{"formula": "BiSbSe2Te", "sg": "R3m", "case": "sheet, 2 layers", "xc": "r²SCAN+D3(BJ)", "E_vac − E_CBM [eV]": 4.7}
{"formula": "L12 MnPt3", "case": "Ru incorporated on the Pt sublattice (RuPt), 1-in-24 replacement", "xc": "DFT-r2SCAN", "remark": "doubtful", "unit cell dimension a [Å]": 3.904, "average distance from the dopant site to its 12 nearest neighbors [Å]": 2.738, "relative change in mean atomic volume [%]": -0.263}
{"formula": "Ta2GaC MAX phase", "sg": "P63/mmc", "case": "Ni substituting for Ga, 1 in 8", "xc": "r²SCAN+rVV10", "remark": "doubtful", "substitution energy [eV]": 1.0}
{"formula": "TaMo", "case": "thin film exposing the (001) face, ~11 Å thick ({110} of the parent cubic lattice), outermost Ta replaced by Nb", "xc": "HLE17", "DOS near EF (about ±0.2 eV) [states/eV per atom]": 0.765}
{"formula": "Li2ClBr", "sg": "P-4m2", "case": "Te incorporated on the Br sublattice (TeBr), 1-in-8 replacement", "xc": "WC", "calculated maximum gap around the Fermi energy [eV]": 3.313, "calculated HOMO-LUMO energy gap ΔEHL [eV]": 0.000}
{"formula": "AcYTl2Se4", "sg": "P2/m", "case": "Cd incorporated on the Tl sublattice (CdTl) (site 1 of 2), 1-in-8 replacement", "xc": "DFT-PBEsol", "remark": "doubtful: the moment doesn't fit the electron count, so bands are partly filled on this k-mesh", "total magnetization of the cell [μ_B]": 0.658, "largest on-site spin moment [μ_B]": 0.213}
{"formula": "CaAgGe2", "sg": "Pnma", "case": "(010) surface plane, film thickness 10.8 Å", "xc": "r²SCAN+SOC", "calculated Eg [eV]": 0.0}
{"formula": "Mg3ZnIn", "sg": "C2/m", "case": "(001) surface plane, film thickness 9.3 Å", "xc": "SCAN+rVV10", "DOS near EF (about ±0.2 eV) [states/eV per atom]": 0.378}
{"formula": "TaWMo2N4", "sg": "P-3m1", "case": "neutral vacancy on the Ta sublattice (VTa), 32-atom host supercell", "xc": "rMS-RPBEl", "DOS near EF (about ±0.4 eV) [states/eV per atom]": 0.369}
{"formula": "Hf2Zr2S7Se", "sg": "P3m1", "xc": "DD-RSH-CAM", "calculated maximum gap around the Fermi energy [eV]": 1.386, "calculated HOMO-LUMO energy gap ΔEHL [eV]": 1.386}
{"formula": "TaOI2", "case": "two-dimensional crystal", "xc": "DFT-PBEsol", "VBM depth below vacuum [eV]": 5.0}
{"formula": "TaW2", "sg": "C2/m", "case": "(100) surface, 9.6 Å film", "xc": "DFT-r2SCAN", "DOS near EF (about ±0.2 eV) [states/eV per atom]": 1.005}
{"formula": "TaMn2Si", "sg": "Fm-3m", "case": "Ge incorporated on the Si sublattice (GeSi), 1-in-8 replacement", "xc": "DFT-HSE06", "remark": "doubtful: the cells may be in different spin or electronic states, so their differences needn't come from the stated change", "DOS near EF (about ±0.4 eV) [states/eV per atom]": 0.233, "largest on-site spin moment [μ_B]": 0.729}
{"formula": "Hf2TaS5Te", "sg": "Cm", "case": "two-dimensional crystal, 1-layer-thick film", "xc": "r²SCAN+D3(BJ)+SOC", "remark": "doubtful: it includes the strain energy of another functional's geometry", "E_form [eV atom⁻¹]": -1.4}
{"formula": "TiRu6Al5", "sg": "I4/mmm", "case": "neutral Al-on-Ru antisite defect (AlRu) (next to 6 Al and 2 Ti), 24-atom host supercell", "xc": "LAK", "remark": "doubtful", "DOS near EF (about ±0.4 eV) [states/eV per atom]": 0.449}
{"formula": "ScZrS", "sg": "P4/nmm", "case": "Sb incorporated on the Sc sublattice (SbSc), 1-in-8 replacement", "xc": "PET-OMat-S (machine-learned potential)", "substitution energy [eV]": 1.8}
{"formula": "In4Ga4Se7Te", "sg": "P1", "case": "Zn incorporated on the In sublattice (ZnIn) (site 1 of 4), 1-in-8 replacement", "xc": "rev-vdW-DF2", "remark": "doubtful: it includes the strain energy of another functional's geometry", "substitution energy [eV]": 0.4}
{"formula": "AlB2-type scandium diboride", "case": "Pb incorporated on the Sc sublattice (PbSc), 6.25% Pb doping", "xc": "DFT-r2SCAN", "DOS near EF (about ±0.4 eV) [states/eV per atom]": 0.265}
{"formula": "Mg4VO5", "sg": "I4/m", "case": "(001) surface plane, film thickness 8.5 Å", "xc": "N12-SX", "remark": "not the ground state", "largest on-site spin moment [μ_B]": 2.621}
{"formula": "YMg7C8N16", "sg": "C2/m", "case": "middle pair", "xc": "DFT (LDA)", "calculated maximum gap around the Fermi energy [eV]": 1.614, "calculated HOMO-LUMO energy gap ΔEHL [eV]": 1.588}
{"formula": "VW2CN2", "sg": "P-6m2", "case": "(11-20) surface plane, film thickness 4.3 Å", "xc": "DFT-PBEsol", "DOS near EF (about ±0.2 eV) [states/eV per atom]": 0.826}
{"formula": "Zn3STe2", "sg": "Imm2", "case": "(100) surface plane, film thickness 12.4 Å", "xc": "WC", "E_vac − E_CBM [eV]": 3.4}
{"formula": "delta-titanium nitride", "experimental value": "volume = 9.49 Å³/atom (diffraction)", "xc": "vdW-DF-cx", "average volume per atom [A^3/atom]": 9}
{"formula": "Ba2Au2Sn", "sg": "Immm", "case": "(100) surface plane, film thickness 9.5 Å", "xc": "r²SCAN+SOC", "remark": "doubtful: it includes the strain energy of another functional's geometry", "surface energy σ [J/m^2]": 0.6}